Computed values

Crystal & Space group & System & Method & Remark & Result & lab value \\
\hline
Sc2InS & R-3m & - & DFT (r2SCAN) & - & ΔE for the lowest-energy site swap of two unlike atoms 3.45 eV & - \\
PtZn3Cd8Te12 & P1 & - & r2SCAN+rVV10 & - & net spin moment 0.00 μB/atom & - \\
Pd6Se & Pnma & - & r2SCAN+rVV10 & - & formation energy per atom -0.04 eV per atom & - \\
strontium aluminosilicate (SrAl2Si2O8) & P-3c1 & - & DFT (r2SCAN) & - & formation energy per atom -3.26 eV per atom & - \\
ordered Hf0.5Ti0.5N & R-3m & copper at an interstitial site & DFT (r2SCAN) & - & E_bind (single Cu interstitial) -6.35 eV; V(host + one Cu atom) − V(host) 17.0 Å^3; change in total cell magnetisation on addition of one copper atom 0.00 μ_B & - \\
YAP (yttrium monoaluminate) & - & - & DFT-PBEsol & - & elastic shear modulus 118 GPa; Young's modulus E 297 GPa & - \\
Y2SrF8 & C2/m & - & hybrid DFT (HSE06) & - & computed band gap 9.41 eV & - \\
spinel ZnGa2O4 & Fd-3m & - & hybrid DFT (HSE06) & - & computed direct gap Eg^dir 4.60 eV; D_calc 6.17 g/cm3; formation energy with respect to competing phases -51 meV per atom & density 6.1544 g/cm³ \\
MgAg2GeO4 & Pc & - & hybrid DFT (HSE06) & - & computed band gap 2.16 eV & - \\
Pd5Mg2Te (1 1 0) surface & Pbam & - & DFT (r2SCAN) & - & work function 4.36 eV & - \\
Bi3AuSe2 & Cmmm & - & hybrid DFT (HSE06) & - & computed band gap 0.00 eV & - \\
CsBSe3 (1 1 0) surface & P21/c & - & DFT (r2SCAN) & - & surface formation energy 0.13 J m⁻² & - \\
Au7Pd & Fm-3m & - & r2SCAN+rVV10 & - & elastic shear modulus 28 GPa; Young's modulus E 80 GPa & - \\
Ga16Be16Ir28Os4C & I4mm & no spin & DFT (r2SCAN) & - & formation energy per atom -0.42 eV per atom & - \\
Hf5ScN4 & C2/m & neutral nitrogen vacancy defect, N-rich & DFT (r2SCAN) & - & energy of formation 4.20 eV & - \\
AgLuS2 & I41/amd & - & r2SCAN+rVV10 & - & mean atomic volume 20.6 Å3/atom & - \\
Cd3BeTe4 & P-43m & - & DFT (r2SCAN) & - & D_calc 5.61 g/cm3; formation energy with respect to competing phases 32 meV per atom; atomisation energy per atom 2.52 eV per atom & - \\
Ti3WMo2B4 & Amm2 & (102) surface & DFT (r2SCAN) & - & surface formation energy 3.26 J m⁻² & - \\
CuRb3Se2 (21-31) surface & R-3c & - & r2SCAN+rVV10 & may be polar & surface formation energy 0.36 J m⁻² & - \\
La2Si3O9 & P63/m & - & DFT (r2SCAN) & - & computed direct gap Eg^dir 5.01 eV & - \\
Hf2YN3 (10-12) surface & P-3m1 & - & RPBE & - & DFT-RPBE adsorption energy E_ads of H -0.42 eV; DFT-RPBE adsorption energy E_ads of N 0.73 eV; RPBE adsorption energy of H relative to that of N -1.144 eV & - \\
EuBaO2 & R-3m & - & DFT (r2SCAN) & - & D_calc 7.29 g/cm3; formation energy with respect to competing phases 22 meV per atom; atomisation energy per atom 5.35 eV per atom; electronic density of states at the Fermi level N(EF) 0.67 per eV per atom & - \\
Zr3S (0 1 0) surface & Cmcm & - & the study of adsorption in HSE06+D4 (starting from r2SCAN's structures) & - & energy change on hydrogen adsorption using the HSE06 hybrid functional with Grimme's D4 dispersion -1.43 eV & - \\
lithium trivanadate (LiV3O8) & P21/m & - & hybrid DFT (HSE06) & - & mean atomic volume 11.4 Å3/atom & volume 11.48 Å³/atom (diffraction) \\